Computed values

When an antimony-for-silicon substitution (Sb_Si) (next to 2 Ge, 1 Ir and 5 Ni) in monoclinic IrNi3GeSi3 (space group Pm, #6) (doped with 16.7% antimony) is calculated with PBEsol, the mean density of states in a window of roughly ±0.4 eV centred on E_F is 0.320 states/eV per atom.
When the (100) face of orthorhombic aluminium antimonide (space group Cmcm, #63) (10.9 Å thick) is calculated with PBEsol, the mean NN distance is 2.738 Å, the separation of the film's two opposite outermost atomic planes is 8.775 Å and the minimum atomic pair distance r_min is 2.709 Å.
We ran PBE on orthorhombic NiGe (space group Pnma) and found that its mean atomic volume is 13.8 A^3/atom. Experimentally, it has a volume of 13.40 Å³/atom (diffraction).
When the (100) face of rutile germanium oxide (4.4 Å thick) is calculated with LDA, the EA is 6.43 eV.
When monoclinic Ga2Al4As3Sb3 (space group Pm, #6) is calculated with PBE+D3(BJ), the mean atomic volume is 25.9 A^3/atom.
We ran r²SCAN on the (100) face of orthorhombic NiPtGeSi (space group Pmn21, #31) (7.1 Å thick) (remark: doubtful: it includes the strain energy of another functional's geometry) and found that its surface energy σ is 1.59 J m⁻².
When a neutral aluminum antisite on the titanium site (Al_Ti) in Ti2AlC MAX phase (space group P63/mmc, #194) (pure-element reservoirs, 32-atom supercell) is calculated with PET-MAD-S 1.6 (machine-learned potential), the defect formation enthalpy ΔH_f is 1.71 eV.
We ran PBE on the (001) face of MnP-type zirconium monotelluride (space group Pnma, #62) (10.6 Å thick) and found that its theoretical band gap is 0.00 eV.
We ran PBE on rhombohedral ordered Sn0.5Ge0.25Si0.25 (space group R3m, #160) and found that its enthalpy of formation is 0.08 eV/atom.
When the (001) face of orthorhombic BaAg2SnSe4 (space group I222, #23) (8.6 Å thick) is calculated with PBE, the EA is 4.16 eV.
When the (001) face of cubic ruthenium monoaluminide (space group P213, #198) (9.5 Å thick) is calculated with PBEsol, the mean density of states in a window of roughly ±0.2 eV centred on E_F is 0.856 states/eV per atom.
When rhombohedral magnesium metastannate (space group R32, #155) is calculated with PBEsol, the mean atomic volume is 11.3 A^3/atom.
We ran PET-MAD-S 1.6+D3(BJ) (machine-learned potential) on MoAsF (space group R3m) and found that its enthalpy of formation is -0.99 eV/atom.
When the (111) face of L12 Ni3Pt (4.2 Å thick) is calculated with PBEsol, the net magnetic moment μ is 0.65 μB per atom.
When a freestanding sheet of monoclinic BiSb3S3Te3 (space group Cm, #8) (2 layers thick) is calculated with LDA (remark: doubtful), the E_vac − E_VBM is 5.30 eV.
We ran PBE on the (11-20) face of hexagonal InCu2Sb (space group P-6m2, #187) (8.4 Å thick) and found that its surface energy σ is 0.77 J m⁻².
We ran PBE on an aluminum-for-magnesium substitution (Al_Mg) in wurtzite magnesium telluride (space group P63mc, #186) (1/18 substitution) (remark: doubtful) and found that its total spin magnetic moment of the cell is 0.500 μ_B and its highest spin moment of any atom is 0.082 μ_B.
We ran PBEsol on the (11-20) surface of NiAs-type CrSb (space group P63/mmc) (7.9 Å film) and found that its E_vac − E_F is 4.51 eV.
We ran PBEsol on the (100) surface of WMoN2 (space group Pnnm) (4.9 Å film) and found that its E_vac − E_F is 4.60 eV.
When the (11-20) surface of InAl2As3 (space group P3m1) (4.1 Å film) is calculated with PBE, the E_vac − E_VBM is 5.49 eV.
We ran PBE on the (11-20) face of hexagonal RhCo (space group P-6m2, #187) (5.3 Å thick) and found that its net magnetic moment μ is 1.49 μB per atom.
We ran HSE06@PBE on a neutral S vacancy in In3GaSe3S (space group P3m1) (32-atom cell) and found that its theoretical widest DOS gap near the Fermi level E_F is 0.856 eV and its theoretical energy gap between occupied and unoccupied states is 0.856 eV.
When the (101) surface of L10 MnGa (space group P4/mmm) (10.9 Å film) is calculated with PBE, the net magnetic moment μ is 1.35 μB per atom.
When the (110) face of tetragonal FeCoNi2 (space group P4mm, #99) (6.9 Å thick) is calculated with LDA, the net magnetic moment μ is 1.39 μB per atom.